Q: What does PET-OMat-S (machine-learned potential) give for GeNiPtSi in Pm, no. 6?
A: The shear modulus (Hill average) is 49.21 GPa, the Young's modulus (Hill average) is 132.3 GPa, the highest zone-centre vibration of the computed cell is 414.5 cm⁻¹ and the energy of mixing from Ni2GeSi and Pt2GeSi in the P21/m structure is 16.52 meV/atom.

Task: estimate the r2SCAN+D3(BJ)-ATM result for the (001) facet of stishovite (silicon(IV) oxide) (4.0 Å thick film).
Answer: calculated band gap 2.87 eV
Experimentally, bulk SiO2 (P42/mnm) has an optical gap of 8.75 eV (single crystal, 290 K, optical absorption threshold).

Q: What does PET-OMAD-S (machine-learned potential) give for WSnTe2Se2 in P-1?
A: The shear modulus (Hill average) is 15.04 GPa, the Young's modulus (Hill average) is 38.16 GPa, the highest zone-centre vibration of the computed cell is 214.7 cm⁻¹, the Poisson's ratio (Hill average) is 0.269, the longitudinal speed of sound in a polycrystal is 2.599 km/s and the transverse speed of sound in a polycrystal is 1.462 km/s.

Q: What does PET-OMat-S (machine-learned potential) give for Cl substituting for S (next to 2 Pd and 1 Pt) in PtPdTe2S2 in Pm (1 in 8) (remark: doubtful: it includes the strain energy of another functional's geometry)?
A: The substitution energy is -0.45 eV.

Task: estimate the RPBE result for the (0001) facet of dirhodium trioxide (Rh2O3) in R-3c, no. 167 (4.7 Å thick film).
Answer: work function 5.02 eV

Task: estimate the SCAN result for an Al2N5Sc3(001) slab in Immm, no. 71 (22.8 Å thick film).
Answer: electron affinity 2.27 eV

Task: estimate the DFT-PBE result for neutral Li_i in Ba2HfO6Zr in P4/mmm, no. 123 (30-atom host supercell, chemical potentials taken from the elemental phases) (remark: doubtful: it includes the strain energy of another functional's geometry).
Answer: formation energy 2.19 eV

Task: estimate the DFT (LDA) result for a neutral C vacancy (site 2 of 4) in Sn2Si3C4Ge in Cm (30-atom cell).
Answer: density of states within about 0.4 eV of the Fermi level 0.240 states/eV per atom